Simulation summary

mBJ predicts that PbSn<sub>3</sub>Te<sub>4</sub> (Cmmm) (remark: doubtful) has a hole mass (harmonic mean over directions) of 0.043 m_e. In the lab, Pb0.25Sn0.75Te (alloy, NaCl type, Fm-3m) shows a hole mass of 0.316 m_e (6.5e+20 carriers per cm³, 77 K, susceptibility mass, p-type, Drude fit, infrared reflectivity).
r²SCAN predicts that CuAgGa4As2Te4 (C222) has a computed band gap of 0.21 eV.
HSE predicts that GaAl3As3P (R3m) has a computed band gap of 2.04 eV.
r²SCAN gives BCNa (P6<sub>3</sub>/mmc) (+3% biaxial strain in the (0001) plane) a lowest optical phonon at the zone centre (negative if imaginary) of 159.4 cm⁻¹, a mean electronic relative permittivity of 8.050 and a long-wavelength refractive index (mean over directions) of 2.837.
r²SCAN+D3(BJ) predicts that gamma-nitrogen (N) (remark: without LO-TO splitting) has a top optical phonon of 2414 cm-1. In experiments on N2 (Pa-3), the highest zone-centre phonon is 2328 cm⁻¹ (Raman).
HSE gives AgH<sub>6</sub>RhZn (F-43m) a computed smallest direct gap of 3.280 eV.
WC gives CdPbSnTe<sub>3</sub> (P3m1) (remark: doubtful: it includes the strain energy of another functional's geometry) an energy of formation of -0.30 eV/atom.
r²SCAN+D3(BJ) predicts that AlAs<sub>4</sub>GaIn<sub>4</sub>P<sub>2</sub> (Cm) has a computed band gap of 0.71 eV.
GGA-PBEsol gives CuPt<sub>2</sub>Ta (Pmmm) a density of states within about 0.2 eV of the Fermi level of 0.459 states/eV per atom, a mean Fermi velocity of 6.028 10⁵ m/s, a shear modulus (Hill average) of 103.1 GPa, a Young's modulus (Hill average) of 272.5 GPa, a Poisson's ratio (Hill average) of 0.322 and a longitudinal speed of sound in a polycrystal of 4.671 km/s.
HSE06+BSE gives wolframite-type ScNbO4 (P2/c) a binding energy of the lowest direct exciton of 0.636 eV, an energy of the lowest bright exciton of 4.719 eV and a refractive index at 589 nm with excitons of 2.342.
GGA-PBEsol gives CuMgZn<sub>2</sub> (Cmmm) (remark: doubtful: it relaxed to a cell whose proportions differ from the given one's by over 8%) a bulk modulus of 84 GPa.
SCAN0 gives GaInPSb (Pmm2) (+3% uniaxial strain along [100], other dimensions held) a computed band gap of 1.32 eV.
optB86b-vdW gives Ca<sub>4</sub>Se<sub>5</sub>Sr<sub>2</sub>Te (C2) (remark: doubtful: it includes the strain energy of another functional's geometry) an energy of formation of -2.04 eV/atom.
GGA-PBEsol predicts that EuGe2-type barium silicide (+1.5% biaxial strain in the (10-10) plane, other dimensions held) has a lowest optical phonon at the zone centre (negative if imaginary) of 135.2 cm⁻¹.
r²SCAN+D3(BJ) gives AlFSe (C2/m) (remark: without LO-TO splitting) a top optical phonon of 711 cm-1.
PBEsol+D3(BJ) gives CNH6F (R3m) (+1% biaxial strain in the (0001) plane) a lowest optical phonon at the zone centre (negative if imaginary) of 143.6 cm⁻¹.
r²SCAN+SOC gives AsBiCu<sub>2</sub>Sb<sub>2</sub>Sn<sub>2</sub> (C2) (remark: doubtful: it includes the strain energy of another functional's geometry) an energy of formation of 0.07 eV/atom.
r²SCAN+D3(BJ) gives GaAlTeS (P3m1) (-2.4% biaxial strain in the (0001) plane) a strain normal to the (0001) plane of 1.716 %.
r²SCAN+rVV10+SOC gives Hg<sub>2</sub>MgTe<sub>4</sub>Zn (P-4m2) a hole mass (harmonic mean over directions) of 0.117 m_e.
r²SCAN gives AsCa<sub>2</sub>Cu<sub>2</sub>P (P-6m2) an energy of formation of -0.97 eV/atom.
HSE gives Ga4N3As (P3m1) (+3% biaxial strain in the (10-10) plane, other dimensions held) a density of states within about 0.2 eV of the Fermi level of 0.079 states/eV per atom.
GGA-PBEsol gives BaGa<sub>2</sub>Se<sub>2</sub>Te<sub>2</sub> (Cccm) a mean electron mass of 0.31 m_e.
LDA predicts that HfCuSn (P63mc) (+2% uniaxial strain along [1-100], other dimensions held) has a density of states within about 0.2 eV of the Fermi level of 0.390 states/eV per atom.
HISS gives InBAl2Sb4 (I-4) a volume of 26.9 Å³/atom.
GGA-PBEsol gives Nb3Ru (P4/mmm) (remark: without LO-TO splitting) a top optical phonon of 244 cm-1.
HSE gives PdCu4Sb (F-43m) (at 4 GPa) (remark: without LO-TO splitting) a top optical phonon of 332 cm-1.
PET-OMAD-S (machine-learned potential) predicts that Ag<sub>2</sub>CuSbTe<sub>4</sub> (I-42m) (+1% uniaxial strain along [100]) (remark: without LO-TO splitting) has a top optical phonon of 176 cm-1.
HSE06+D3 gives Br<sub>4</sub>ClIIn<sub>2</sub> (Cm) (on the lattice of Sc2Br4ICl) a mean distance to the nearest neighbour of 2.658 Å and a mean distance from the In site to its 6 nearest neighbours of 2.696 Å.
r²SCAN predicts that FePd<sub>3</sub> (R-3m) has a lattice constant a of 5.461 Å, a lattice constant c of 6.685 Å, a density of 10.82 g/cm³, a mean distance to the nearest neighbour of 2.730 Å and a mean distance from Fe to its 12 nearest neighbours of 2.730 Å.
GGA-PBEsol gives CaKP (P-62m) a computed band gap of 0.53 eV.
HISS gives InGaSSe (P63mc) (+1.5% shear strain between [1-100] and [0001]) a computed smallest direct gap of 2.014 eV.
GGA-PBEsol gives AlGaInN<sub>3</sub> (Cm) a bulk modulus of 173 GPa.